Simulation summary

intermetallic MgRh4NiIn2 in P4/mmm, neutral Ni_Mg defect, 32-atom cell, from the pure elements by PBEsol → formation energy E_f 1.8 eV
Ga4TeSeS2 in Pm by LDA → reciprocal of the direction-averaged inverse hole effective mass 0.367 m0
intermetallic Ti3WCo2 in P4/mmm by r²SCAN+rVV10 → DOS within ~0.4 eV of EF 0.875 states/eV per atom
intermetallic AgAuPdSn in P3m1, (11-20)-oriented surface, 4.6 Å film by TM → E_vac − EF 4.6 eV
Ta4AlC3 in P63/mmc, Cu substituting for Al, 25% Cu by HSE06 → DOS within ~0.4 eV of EF 0.272 states/eV per atom
intermetallic SrZn, film with its surfaces parallel to the (001) planes, about 12 Å thick, with Si for the outermost Zn by r2SCAN (remark: doubtful: the cells may differ in a second way, such as a distortion that only some of them made, so their differences needn't come from the stated change) → E_vac − EF 2.3 eV
RhCoAs2S2 in P21 by revTPSS → onset energy of strong light absorption (abs. coeff. 10/μm) 1.460 eV, reflectance (589 nm) 52.27 %, index of refraction at 589 nm 5.183, optical constant k at λ = 589 nm 2.283, index of refraction at 193 nm 1.314, optical constant k at λ = 193 nm 2.037
intermetallic Fe3Pt4Ni2 in C2/m, (100)-oriented surface, 3.9 Å film by PBEsol (remark: doubtful: the result may have an error that comes from the set-up or the analysis) → maximum site-projected spin moment 3.076 μB
Nb7TaAs2P6 in Cm, neutral V_P defect (site 1 of 6), 32-atom cell by r2SCAN → mean outward displacement of first-shell atoms from the defect site 0.030 Å, maximum atomic displacement in the host lattice 0.058 Å
intermetallic Ag3ZnIn3 in P63/mmc, (0001)-oriented surface, 4.5 Å film by HISS → E_vac − EF 3.9 eV
intermetallic Y2PtGa2 in C2/m by HSE06 → DOS within ~0.2 eV of EF 0.405 states/eV per atom
intermetallic Co5Ni in P-62m by PET-OMat-S (machine-learned potential) (remark: without LO-TO splitting) → highest phonon wavenumber at q = 0 (without LO–TO splitting) 274 cm^-1
manganese gallium germanide (MnGaGe) in P4/nmm, Sc_Mn defect, 1 in 8 by PBEsol → DOS within ~0.4 eV of EF 0.511 states/eV per atom, spin polarization P close to the Fermi level -11.75 %, total spin magnetic moment of the cell 13.72 μB, maximum site-projected spin moment 2.153 μB
chromium diarsenide (CrAs2) in Cmc21, (110)-oriented surface, 8.8 Å film by BLYP → E_vac − EF 3.9 eV
intermetallic Cd6NiPtAu4 in I4/mmm by optB88-vdW → E_form -0.2 eV per atom
gallium aluminum nitride (Ga5AlN6) in C222, neutral V_N defect (next to 1 Al and 3 Ga), 24-atom cell by r2SCAN → mean outward displacement of first-shell atoms from the defect site -0.050 Å, maximum atomic displacement in the host lattice 0.092 Å
Ge2SSe, neutral V_Se defect in a sheet, 32-atom cell by PBEsol → thickness between the outermost atoms 2.675 Å, mean outward displacement of first-shell atoms from the defect site -0.395 Å, maximum atomic displacement in the host lattice 0.596 Å
silver dicyanamide (AgC2N3) in Pnma by r²SCAN+rVV10 → theoretical largest energy gap near the Fermi level 3.763 eV, theoretical energy separation between the highest filled and lowest empty states 3.763 eV
NaH2I in P21/m, sheet, 2 layers by rev-vdW-DF2 → cleavage energy 0.1 J m⁻²
cobalt nickel indium antimonide (CoNi2InSb) in P-6m2, Sn_In defect, 1 in 6 by PBEsol → lattice parameter a 4.124 Å, unit-cell edge length c 5.116 Å, average distance from the dopant site to its 8 nearest neighbors 2.648 Å, volumetric strain based on volume per atom -0.091 %
silver thallium sulfide (AgTlS) in Pnma, (010)-oriented surface, 8.7 Å film by r2SCAN → ionization potential (IP) 5.3 eV
nickel lead germanide (Ni9Pb2Ge) in P-3m1 by PET-OMat-S (machine-learned potential) → G_Hill 59.76 GPa, modulus of elasticity (Hill average) 158.8 GPa, highest Γ-point phonon frequency of the simulation cell 255.8 cm^-1, energy of mixing ΔE_mix (reference states: Ni3Ge and Ni3Pb, both in space group Pm-3m) 22.76 meV per atom, Poisson's ratio νH in the Hill approximation 0.328, longitudinal sound speed in the polycrystalline material 4.648 km/s
intermetallic Ag2CuAl2 in R-3m, (0001)-oriented surface, 10.7 Å film by r2SCAN (remark: doubtful) → DOS within ~0.2 eV of EF 0.270 states/eV per atom
potassium silver chloride (K4AgCl5) in I4, (100)-oriented surface, 19.1 Å film by PBEsol+D3 → ionization potential (IP) 5.0 eV
nickel gallium antimonide (Ni5Ga2Sb) in I4/mmm by r2SCAN (remark: doubtful: the average over energy may be far from the value at the Fermi level itself, and can even change the other way) → DOS within ~0.2 eV of EF 0.522 states/eV per atom
SnBePAs in Cc, neutral V_P defect, 32-atom cell by r2SCAN (remark: doubtful: a label or description may not fit the structure that was computed) → mean outward displacement of first-shell atoms from the defect site 0.475 Å
tantalum phosphide (TaP) in I41md, Mn_Ta defect, 1 in 18 by optB88-vdW → total spin magnetic moment of the cell 1.948 μB, maximum site-projected spin moment 2.335 μB
uranium iron phosphide (UFe2P2) in I4/mmm by LDA → DOS within ~0.4 eV of EF 1.528 states/eV per atom, maximum site-projected spin moment 0.000 μB
aluminum telluride (Al2Te3) in Cc, Pb_Al defect (site 2 of 2), 1 in 24 by PBEsol → theoretical largest energy gap near the Fermi level 0.944 eV, theoretical energy separation between the highest filled and lowest empty states 0.000 eV; vs measured: undoped Al2Te3 (phase not stated): band gap 2.4 eV
Pb2HgO2Cl2 in C2/m, sheet, 1 layer by HSE03 → electron affinity (EA) 2.8 eV
diiron phosphide (Fe2P) in Pnma by PBEsol+DMFT → theoretical Eg 0.0 eV; vs measured: Fe2P (P-62m): band gap 0 eV (metallic, no gap)
Sc8C3O in R-3m, neutral Sc vacancy (next to 2 C and 1 O), 48-atom cell, from the pure elements by r2SCAN → formation energy E_f 3.2 eV